First-principles data

Within r²SCAN, intermetallic Ti2NbCo8Cu [Pmm2] (-2% isotropic strain within the (001) plane) is found to have a longest Co bond length in the first coordination shell of 2.785 Å and an ε⊥ (normal to the (001) plane) of 2.026 %.
intermetallic Au2CuSn3 [Cm] was studied in GGA-PBEsol (remark: doubtful), where its average DOS within approximately ±0.4 eV of the Fermi level equals 0.375 states/eV per atom.
the rubidium scandium copper nitride RbScCuN2 [P-4m2] (+1.8% [100]/[001] shear strain) was studied in GGA-PBE, where its average nearest-neighbour interatomic distance equals 2.295 Å, its shortest Sc nearest-neighbour distance equals 2.105 Å and its longest Sc bond length in the first coordination shell equals 2.105 Å.
Within GGA-PBE, β-NbNO (+3% uniaxial deformation along [001], cell otherwise fixed) is found to have a computed minimum vertical band gap of 1.824 eV. In the lab, NbNO (P21/c) shows a band gap of 2.1 eV (film).
Within DFT-LDA, Na2SnCPO7 [P21/m] (on the lattice of Na2SnCAsO7) is found to have a computed VBM–CBM gap of 0.00 eV.
Sb3AsSe3 [R3m] (ε_[1-100] = +1.2%, uniaxial) was studied in DFT-LDA, where its atomic volume equals 28.0 Å^3/atom.
Within HSE, Cd2PI [P3m1] ((0001)-plane biaxial strain: -2.4%, cell clamped out of plane) is found to have a computed minimum vertical band gap of 0.662 eV.
TiCo6Ge3Si3 [P-6m2] (at 6 GPa) was studied in r²SCAN, where its average DOS within approximately ±0.4 eV of the Fermi level equals 0.541 states/eV per atom, its electron spin polarization in an energy window around EF equals -0.06 % and its maximum atom-resolved spin moment equals 0.619 μ_B.
the molybdenum manganese boride MoMnB2 [I4_1md] was studied in MACE-MPA-0 (machine-learned potential), where its lowest q = 0 optical phonon frequency ν_opt (minus sign if imaginary) equals 138.0 cm^-1.
Within PW91, the indium lead selenide In3Pb2Se2 [R-3m] is found to have an average DOS within approximately ±0.2 eV of the Fermi level of 0.584 states/eV per atom.
h-BN (-1.5% isotropic strain within the (0001) plane) was studied in rev-vdW-DF2, where its computed minimum vertical band gap equals 3.639 eV. When BN (hexagonal layered, P63/mmc) is measured, the smallest direct gap is 6.36 eV (film, 300 K, photocurrent excitation spectroscopy).
HfZrSe4 [P-4m2] was studied in PW91, where its computed minimum vertical band gap equals 0.372 eV.
Sn3SiGe4 [Amm2] (ε_[001] = +1.6%, uniaxial) was studied in GFN1-xTB (tight binding), where its ΔE vs. the undeformed cell equals 0.884 meV/atom and its uniaxial normal stress (compression negative) equals 0.655 GPa.
Within GGA-PBE, the iron oxide Fe2O3 [R-3c] (ε_[11-20] = +1%, uniaxial) is found to have an average DOS within approximately ±0.2 eV of the Fermi level of 0.753 states/eV per atom, an electron spin polarization in an energy window around EF of -97.64 %, a maximum atom-resolved spin moment of 0.944 μ_B, a ΔE vs. the undeformed cell of -0.390 meV/atom and a uniaxial normal stress (compression negative) of 0.712 GPa. When unstrained Fe2O3 (α, corundum, R-3c) is measured, the ordered moment is 5 μB (for Fe, approximate, neutron diffraction).
Within r²SCAN+rVV10, the lead tin iodide PbSnI4 [R-3m] (remark: doubtful) is found to have a directionally averaged hole effective mass (harmonic mean) of 1.232 m_e.
the potassium magnesium antimonide KMgSb [P4/nmm] was studied in r²SCAN (remark: doubtful), where its directionally averaged hole effective mass (harmonic mean) equals 0.569 m_e.